According to r²SCAN, rhombohedral CsLiTlBi intermetallic [R3m, rhombohedral] has a volume of 37.8 Å³ per atom.
At the BEEF-vdW level, orthorhombic Hf2WPt intermetallic [Cmmm, orthorhombic] shows a volume of 18.4 Å³ per atom.
According to PBEsol, hexagonal rhenium cadmium germanide (Re3CdGe2) [P6/mmm, hexagonal] has a volume of 17.7 Å³ per atom.
According to PBEsol, rhombohedral barium lutetium oxide (Ba3Lu4O9) [R32, rhombohedral] has a volume of 15.9 Å³ per atom. In experiments on Ba3Lu4O9 (R3), the volume is 16.24 Å³/atom (diffraction).
At the MS0 level, rhombohedral thallium manganese tin bromide (Tl2MnSnBr6) [R-3, rhombohedral] shows a volume of 33.5 Å³ per atom.
At the r²SCAN level, monoclinic Hg3Zn3Se2S2Te2 [Cm, monoclinic] shows a volume of 26.8 Å³ per atom.
At the MACE-MPA-0 (machine-learned potential) level, monoclinic Al6N4AsP [Cm, monoclinic] shows a volume of 13.5 Å³ per atom.
At the MACE-MPA-0 (machine-learned potential) level, tetragonal Zr5TaZn4 intermetallic [P4/mmm, tetragonal] shows a volume of 19.1 Å³ per atom.
According to SevenNet-0 (machine-learned potential), monoclinic strontium lanthanum palladium arsenide (Sr3LaPd4As4) [C2/m, monoclinic] has a volume of 23.7 Å³ per atom.
According to PET-MAD-S 1.6 (machine-learned potential), orthorhombic Sc8AsPBi6 [Immm, orthorhombic] has a volume of 25.2 Å³ per atom.
According to PBEsol, monoclinic titanium tantalum niobium carbide (TiTaNb3C4) [Cm, monoclinic] has a volume of 12.0 Å³ per atom.
At the MACE-MPA-0 (machine-learned potential) level, orthorhombic chromium nickel boride (Cr2NiB2) [Immm, orthorhombic] shows a volume of 8.7 Å³ per atom.
According to HSE06, monoclinic AgBS2 [C2/c, monoclinic] (remark: doubtful: it relaxed to a cell whose proportions differ from the given one's by over 8%) has a volume of 21.6 Å³ per atom.
At the r2SCAN+rVV10 level, rhombohedral potassium scandium selenide (KScSe2) [R-3m, rhombohedral] shows a volume of 25.7 Å³ per atom.
According to HSE06, Au3Cu8 [C2/m] has a volume of 13.6 Å³ per atom.
According to mBEEF, rhombohedral cobalt germanide (CoGe) [R-3m, rhombohedral] has a volume of 11.9 Å³ per atom.
According to LAK, Th4N2Bi2SO [C222] has a volume of 24.5 Å³ per atom.
According to MACE-MPA-0 (machine-learned potential), tetragonal YNi4Sn6 intermetallic [I-42m, tetragonal] has a volume of 19.8 Å³ per atom.
According to PBEsol, orthorhombic Be2Zn2CdSSe4 [Imm2, orthorhombic] has a volume of 20.5 Å³ per atom.
At the SOGGA level, rock-salt LuSe shows a volume of 21.2 Å³ per atom. Experiment gives it a volume of 21.67 Å³/atom (diffraction).
At the HSE06 level, Cd2SiO4 [Fddd] shows a volume of 12.6 Å³ per atom.
At the MACE-MPA-0 (machine-learned potential) level, orthorhombic barium copper oxide (Ba2CuO4) [Fmmm, orthorhombic] shows a volume of 15.4 Å³ per atom.
According to r²SCAN, rhombohedral lanthanum platinum aluminum silicide (La2PtAl6Si4) [R-3m, rhombohedral] has a volume of 20.7 Å³ per atom.
At the r²SCAN level, tetragonal Rb2K2OBr2 [I4/mmm, tetragonal] shows a volume of 33.2 Å³ per atom.
At the r²SCAN level, tetragonal Zr3TiCu2Au6 intermetallic [I4mm, tetragonal] shows a volume of 17.6 Å³ per atom.
According to vdW-DF3-opt2, Sb2STe2 [P2/m] has a volume of 30.1 Å³ per atom.
According to rVV10, Al2Te5 [P-1] (remark: doubtful: it relaxed to a cell whose proportions differ from the given one's by over 8%) has a volume of 33.2 Å³ per atom.
At the PET-OMAD-S (machine-learned potential) level, hexagonal CaZnPb intermetallic [P63mc, hexagonal] shows a volume of 24.1 Å³ per atom.
At the PBEsol level, tetragonal Hf2Pd3Ag intermetallic [P4mm, tetragonal] shows a volume of 16.8 Å³ per atom.
At the r2SCAN+D3(BJ)-ATM level, triclinic Al2Ga4P5As [P1, triclinic] shows a volume of 20.5 Å³ per atom.
At the HSE06 level, Rb2TeSe2 [Cmc21] shows a volume of 36.6 Å³ per atom.
According to PET-OMat-S+D3(BJ) (machine-learned potential), monoclinic Ga4Se3S [Cm, monoclinic] has a volume of 23.7 Å³ per atom.